Simulation summary

NiRu3Al4 (Pmmm)
functional: r²SCAN with the coupling to phonons
electronic heat capacity coefficient calculated with r2SCAN, after any correction for spin-orbit interaction: 11.89 mJ/(mol K²)

Ca₂PI (#166)
functional: PBEsol, with HSE06's band energies
magnitude of the Seebeck coefficient at an electron concentration of 10¹⁸ cm⁻³ in that model: 470 μV K⁻¹
conduction-band density-of-states mass from the HSE06 band structure: 1.10 m0

Nb₂ScO₆ (#14)
functional: r²SCAN0
atomic volume: 11.8 A^3/atom

CdRb₂O₂ (#60), (010) facet
functional: DFT-r2SCAN
E_surf: 0.44 J/m2

Pd₂SbTe (#187)
functional: r²SCAN+rVV10
intraband plasma frequency for a-axis polarisation: 5.69 eV
plasma frequency ωp along b: 5.69 eV
c-axis plasma frequency: 5.39 eV
largest plasma energy ħω_p along any direction: 5.69 eV

cubic antiperovskite SnBa₃O
functional: r²SCAN+rVV10
T_vis (daylight, 200 nm thick film): 0.00 %
−ε′/ε″ (555 nm): 0.00
power reflection coefficient at 555 nm: 39 %
absolute reflectance anisotropy between polarizations at 555 nm: 0 points

Be₄CdTe₅ (#119)
functional: DFT-HSE06
calculated smallest direct gap: 2.47 eV
theoretical density: 5.30 g/cm^3
formation energy with respect to competing phases: 40 meV/atom

LaGeBO₅ stillwellite (#144)
functional: DFT-r2SCAN
hydrostatic charge constant (dh): 0.8 pC/N
minimum principal piezoelectric strain coefficient for a field along the polar axis: -1.0 pC/N
max. piezoelectric shear coefficient d_shear: 4.5 pC/N
largest squared coupling factor of the thickness-shear mode: 1.1 %
figure of merit for sensing in a substrate-clamped film: 4.13 GV/m

ZnCd₂Hg₂Te₅ (#119)
functional: DFT-r2SCAN
magnetic moment: 0.00 μB per atom

FeUO4 (Pca21)
functional: r²SCAN+U
formation enthalpy: -2.76 eV atom⁻¹
observed: FeUO4 (Pbcn): formation enthalpy = -1600 kJ/mol, or -2.763 eV/atom (powder, oxide melt solution calorimetry)

CuPdS2 (Pmna)
functional: DFT-r2SCAN
remark: without scattering by electrons; metallic, and in good metals electrons carry most of the heat; the lattice part leaves out scattering by electrons, so may be too high
electronic thermal conductivity κe at 300 K estimated using the Wiedemann-Franz law: 24.00 W m-1 K-1
lattice thermal conductivity along the a axis at 300 K from the Boltzmann transport equation with r2SCAN: 15.62 W m-1 K-1
κ_lat,b (300 K, BTE, r2SCAN): 17.73 W m-1 K-1
lattice contribution to the c-axis thermal conductivity at 300 K from Boltzmann transport theory at the r2SCAN level: 21.73 W m-1 K-1
κL (avg., isotopically pure, 300 K, r2SCAN-BTE): 18.88 W m-1 K-1
r2SCAN Boltzmann-transport lattice thermal conductivity κl along the best-conducting direction at 300 K: 21.73 W m-1 K-1

WAl4 (Cm)
functional: DFT-r2SCAN
formation enthalpy: -0.15 eV atom⁻¹

Ba2Ti3O8 (P4bm), (101) surface
functional: DFT-r2SCAN
E_surf: 0.77 J/m2

CdAlSbS (Pmn21)
functional: DFT-r2SCAN
atomic volume: 27.2 A^3/atom

LaCdGa (C2/m)
functional: DFT-PBEsol
electrical resistivity due to phonon scattering at 300 K along the least resistive direction: 50.85 micro-ohm cm
ratio of the resistivity along the least conductive direction to that along the most conductive: 1.69
ρph(77 K) from Ziman's resistivity formula: 13.55 micro-ohm cm
temperature coefficient of the phonon-limited resistivity at 300 K: 0.344 % per K
Drude relaxation time at 300 K: 10.3 fs
DFT-PBEsol intraband plasma frequency: 2.70 eV

MnAs2O6 (P-31m)
functional: DFT-HSE06
calculated band gap Eg: 3.65 eV